DFT results

Within HSEsol, the titanium niobium nitride Ti2Nb2N3 in I4/mmm (on the lattice of Ti2Mo2N3) is found to have a density of states within about 0.2 eV of the Fermi energy of 0.355 states/eV per atom. Within r2SCAN+rVV10, ZrCuIn in P63/mmc (on the lattice of ZrAuIn) is found to have a density of states within about 0.2 eV of the Fermi energy of 0.327 states/eV per atom. intermetallic TiRh5 in Cmmm was studied in HSE06 hybrid DFT, where its density of states within about 0.2 eV of the Fermi energy equals 0.660 states/eV per atom, its G_Hill equals 148.1 GPa, its Hill-averaged Young's modulus equals 375.2 GPa, its Poisson's ratio νH in the Hill approximation equals 0.267, its longitudinal wave velocity of the polycrystalline aggregate equals 6.401 km/s and its aggregate shear-wave velocity VS equals 3.611 km/s. Within HSEsol, Ni4Au in R-3m (at 8 GPa) (remark: doubtful: the cell isn't fully relaxed) is found to have a density of states within about 0.2 eV of the Fermi energy of 0.434 states/eV per atom, a spin polarisation in the vicinity of the Fermi level of -55.02 % and a maximum site-projected spin moment of 1.003 μB. trigonal BaSi2 in P-3m1 (at 1 GPa) was studied in r2SCAN+D3(BJ), where its density of states within about 0.2 eV of the Fermi energy equals 0.313 states/eV per atom and its mean carrier speed at the Fermi energy equals 5.853 10⁵ m/s. NiSi (nickel monosilicide) in I41/amd was studied in r2SCAN meta-GGA, where its density of states within about 0.2 eV of the Fermi energy equals 0.497 states/eV per atom, its mean carrier speed at the Fermi energy equals 4.442 10⁵ m/s, its Drude plasma energy ħω_p averaged over directions equals 5.800 eV, its bare in-plane plasma frequency ωp,ab equals 6.213 eV, its ωp ∥ c equals 4.869 eV and its orientationally averaged ρλ figure of merit equals 8.571 10⁻¹⁶ Ω m². When NiSi (Pnma) is measured, the plasma energy is 3.8 eV (Drude fit to optical constants). Within DFT (PBEsol), intermetallic HfTiCu in I4mm (-3% uniaxial strain along [100]) is found to have a density of states within about 0.2 eV of the Fermi energy of 0.566 states/eV per atom, a mean carrier speed at the Fermi energy of 3.550 10⁵ m/s, a strain-induced change in total energy of 6.827 meV per atom and a σ (uniaxial, tension positive) of -4.605 GPa. Within r2SCAN+rVV10, intermetallic HfTiMoPt in P4mm is found to have a density of states within about 0.2 eV of the Fermi energy of 0.669 states/eV per atom and a mean carrier speed at the Fermi energy of 3.761 10⁵ m/s. Within HISS, NiAs-type niobium monosulfide in P63/mmc (+3% biaxial strain in the (10-10) plane) is found to have a density of states within about 0.2 eV of the Fermi energy of 0.530 states/eV per atom, a mean carrier speed at the Fermi energy of 6.959 10⁵ m/s, a strain-induced change in total energy of 30.50 meV per atom and an avg. in-plane stress (+ = tension) of 10.35 GPa. Within DFT (PBEsol), intermetallic CaLaRuNi in Amm2 is found to have a density of states within about 0.2 eV of the Fermi energy of 1.074 states/eV per atom and a mean carrier speed at the Fermi energy of 2.096 10⁵ m/s. Ru2CuAl3 in Cmmm was studied in optB88-vdW, where its density of states within about 0.2 eV of the Fermi energy equals 0.329 states/eV per atom. Within HSE12s, C16 Zr2Ni in I4/mcm is found to have a density of states within about 0.2 eV of the Fermi energy of 0.673 states/eV per atom. Within HISS+SOC, intermetallic V6PtGa in Pm-3 (remark: doubtful) is found to have a density of states within about 0.2 eV of the Fermi energy of 0.569 states/eV per atom. Within HISS+SOC, Au6MgAl in Fm-3m is found to have a density of states within about 0.2 eV of the Fermi energy of 0.247 states/eV per atom. Ge5Sn in I-4m2 was studied in TPSS, where its density of states within about 0.2 eV of the Fermi energy equals 0.037 states/eV per atom. intermetallic IrCu in P4mm was studied in r2SCAN+SOC, where its density of states within about 0.2 eV of the Fermi energy equals 0.876 states/eV per atom. intermetallic Ta2TiNb3 in R-3m (on the lattice of Ta2Nb3V) was studied in mBEEF, where its density of states within about 0.2 eV of the Fermi energy equals 1.138 states/eV per atom. intermetallic MgTiPdIn in P4mm (on the lattice of MgTiCuIn) was studied in r2SCAN meta-GGA, where its density of states within about 0.2 eV of the Fermi energy equals 0.793 states/eV per atom, its mean carrier speed at the Fermi energy equals 3.165 10⁵ m/s, its Drude plasma energy ħω_p averaged over directions equals 4.223 eV, its bare in-plane plasma frequency ωp,ab equals 3.805 eV, its ωp ∥ c equals 4.955 eV and its orientationally averaged ρλ figure of merit equals 13.32 10⁻¹⁶ Ω m². Within mBEEF, intermetallic TiNbPtAl5 in Pmm2 is found to have a density of states within about 0.2 eV of the Fermi energy of 0.472 states/eV per atom. Within r2SCAN+D3(BJ), TaF4 in I4/mmm (-3% biaxial strain in the (001) plane, other dimensions held) is found to have a density of states within about 0.2 eV of the Fermi energy of 0.513 states/eV per atom, a strain-induced change in total energy of 27.61 meV per atom and an avg. in-plane stress (+ = tension) of -11.99 GPa. Within HSE06 hybrid DFT, La2InNiB2N2 in P-4m2 is found to have a density of states within about 0.2 eV of the Fermi energy of 0.271 states/eV per atom. Within TPSS, Sc2SiTe in R-3m (-1% biaxial strain in the (10-10) plane) is found to have a density of states within about 0.2 eV of the Fermi energy of 0.196 states/eV per atom and a mean carrier speed at the Fermi energy of 5.710 10⁵ m/s. Within OFR2, intermetallic CaTiPt2Sn in I-4m2 is found to have a density of states within about 0.2 eV of the Fermi energy of 0.734 states/eV per atom. Within AM05, intermetallic NiAu4Ag in P4/mmm is found to have a density of states within about 0.2 eV of the Fermi energy of 0.481 states/eV per atom. Within r2SCAN+rVV10, TiMo7 in P4/mmm (-2% biaxial strain in the (001) plane) is found to have a density of states within about 0.2 eV of the Fermi energy of 0.473 states/eV per atom, a strain-induced change in total energy of 20.63 meV per atom and an avg. in-plane stress (+ = tension) of -11.07 GPa. Within EV93, Ca4Pt2FeNiN2 in I4/mmm (-0.8% biaxial strain in the (001) plane) is found to have a density of states within about 0.2 eV of the Fermi energy of 0.335 states/eV per atom, a spin polarisation in the vicinity of the Fermi level of 23.50 % and a maximum site-projected spin moment of 2.179 μB. Within r2SCAN+rVV10+SOC, SnWS4 in P2/m is found to have a density of states within about 0.2 eV of the Fermi energy of 0.252 states/eV per atom. Within HSE06 hybrid DFT, the gadolinium nitride Gd2N in R-3m is found to have a density of states within about 0.2 eV of the Fermi energy of 0.457 states/eV per atom, a spin polarisation in the vicinity of the Fermi level of 22.20 % and a maximum site-projected spin moment of 7.172 μB. Within DFT-LDA, Ir3Si in I4/mcm is found to have a density of states within about 0.2 eV of the Fermi energy of 0.549 states/eV per atom. the yttrium silver silicide YAgSi in P63mc (on the lattice of YAgGe) was studied in MS-PBEl, where its density of states within about 0.2 eV of the Fermi energy equals 0.148 states/eV per atom. Within DFT-LDA, YFe2Ga2C in P4/mmm (-3% biaxial strain in the (001) plane) is found to have a density of states within about 0.2 eV of the Fermi energy of 0.568 states/eV per atom, a strain-induced change in total energy of 34.63 meV per atom and an avg. in-plane stress (+ = tension) of -15.09 GPa. Within DFT (PBEsol), intermetallic Rh3Mg2In in P4/mmm is found to have a density of states within about 0.2 eV of the Fermi energy of 0.445 states/eV per atom, a G_Hill of 72.48 GPa, a Hill-averaged Young's modulus of 185.7 GPa, a C11 of 209.9 GPa, a C12 of 108.2 GPa and a C13 of 104.5 GPa.